crystal, symmetry, theory, elastic shear modulus [GPa], modulus of elasticity [GPa], ν, density ρ [g/cm³], bulk modulus [GPa], elastic anisotropy index Aᵁ, experiment
tetragonal CaScSn, P4/nmm, r2SCAN, 31.1, 76.3, 0.23, 3.94, 46.6, 0.03, -
hexagonal V2AlB6, P6/mmm, r2SCAN, 203, 475, 0.17, 4.47, 230, 0.31, -
monoclinic C7H10O6, P21, r2SCAN+rVV10, 6.5, 17.1, 0.32, 1.68, 14.7, 5.1, -
orthorhombic Sr2Ag3In2, Cmcm, r2SCAN, 18.8, 49.8, 0.33, 6.49, 47.9, 0.80, -
cubic HfNi4Pt, F-43m, r2SCAN, 108, 280, 0.29, 13.4, 225, 0.02, -
orthorhombic HoSeF, Pnma, r2SCAN, 31.3, 83.5, 0.33, 6.93, 82.8, 0.88, -
tetragonal CrTaO4, I41md, r2SCAN+U, 115, 296, 0.29, 7.54, 232, 1.5, "CrTaO4 (alloy, P42/mnm): shear modulus 107 GPa, Young's modulus 268 GPa, bulk modulus 181 GPa"
Pd2CuAg, P4/mmm, r2SCAN, 48.0, 131, 0.36, 10.9, 154, 1.6, -
monoclinic Pd2Ag4Au3, C2/m, r2SCAN, 35.8, 98.7, 0.38, 13.6, 136, 1.2, -
hexagonal Ca3Zn4P2, P-62m, r2SCAN, 33.6, 84.9, 0.26, 4.25, 56.8, 1.9, -
TiPd4Au4, I4/mmm, r2SCAN, 51.7, 141, 0.36, 14.5, 169, 0.76, -
Zr3N4, Fd-3m, r2SCAN, 90.7, 239, 0.32, 5.74, 216, 0.32, "Zr3N4 (Pnma): Young's modulus 171.5 GPa (film, mean of five paired hardness and modulus readings); Zr3N4 (cubic (c-Zr3N4), I-43d): density 7.15 g/cm³, bulk modulus 219 GPa"